PBE run on lithium metagermanate (space group Cmc21, #36) finished: volume = 11 Å³/atom [experiment: volume = 10.66 Å³/atom (diffraction)]
r2SCAN+rVV10 run on zinc cyanamide (space group I-4m2, #119) finished: volume = 13 Å³/atom [experiment: ZnCN2 (I-42d): volume = 13.16 Å³/atom (293 K, diffraction)]
r2SCAN run on LiSrAs (space group P-62m, #189) finished: volume = 24 Å³/atom [experiment: LiSrAs (Pnma): volume = 23.13 Å³/atom (295 K, diffraction)]
HSE06 run on defect chalcopyrite Hg2SnSe4 (space group I-4, #82) finished: volume = 29 Å³/atom [experiment: volume = 27.55 Å³/atom (diffraction)]
r2SCAN run on Be2GaPTe2 (space group P63mc, #186) finished: volume = 22 Å³/atom
r2SCAN run on half-Heusler ZrNiBi finished: volume = 20 Å³/atom
r2SCAN run on Na2GeOsO6 (space group P21/c) finished: volume = 10 Å³/atom
PBE0 run on Ba2LaOsO6 (space group R-3, #148) finished: volume = 16 Å³/atom